Calculated properties

Within r2SCAN+rVV10, Zn2CrS4 (Aem2) is found to have a DOS near E_F (about ±0.4 eV) of 0.268 states/eV per atom, a spin polarization near the Fermi level of 95.75 % and a maximum atom-resolved spin moment of 2.389 μB.
Within SevenNet-0 (machine-learned potential), Ag3 Br3 Cs2 I2 (No. 12) is found to have an E_f of -1.00 eV per atom.
Within HSE06, Ge2 Hf2 Ru1 (No. 127) is found to have a DOS near E_F (about ±0.2 eV) of 0.229 states/eV per atom.
Within MACE-MPA-0+D3(BJ) (machine-learned potential), O9 Ta3 Y1 (No. 62) is found to have an E_f of -3.23 eV per atom.
Within r²SCAN, HfNb2In (P4/mmm) (remark: doubtful: the cell is unstable against strain in DFT) is found to have a C11 of 149.9 GPa, a C12 of 191.8 GPa, a C13 of 91.91 GPa, a C33 of 233.3 GPa and a C44 of 67.60 GPa.
A two-dimensional crystal of O6 Os1 Re1 was studied in r²SCAN, where its calculated band gap equals 0.00 eV.
B1 Fe2 Ni1 (No. 82) (uniaxial strain ε = +1.5% along [100]) was studied in HSE06, where its net magnetization equals 1.56 μB/atom.
Within LDA, S8 Sn2 Ti1 V1 (No. 164) (under biaxial strain of -1.2% in the (0001) plane) is found to have a DOS near E_F (about ±0.4 eV) of 0.315 states/eV per atom, a spin polarization near the Fermi level of 53.29 % and a maximum atom-resolved spin moment of 1.062 μB.
Within r²SCAN, CuS (R3m) is found to have an atomic volume of 17.2 Å³ per atom. As measured, CuS (P63/mmc) has a volume of 17.01 Å³/atom (diffraction).
A15 V₃Sn (No. 223) (uniaxial strain ε = -2.4% along [111]) was studied in r²SCAN, where its atomic volume equals 15.0 Å³ per atom. Experiment gives unstrained V3Sn (Pm-3n) a volume of 15.23 Å³/atom (diffraction).
Within LDA, MnP-type zirconium monotelluride (No. 62) is found to have an atomic volume of 23.5 Å³ per atom. Experimentally, ZrTe (Pnma) has a volume of 24.20 Å³/atom (293 K, diffraction).
Within MACE-MPA-0 (machine-learned potential), Al2 Co3 Pt1 Rh2 (No. 47) is found to have a softest optical mode frequency at q = 0 (negative if unstable) of 73.09 cm^-1.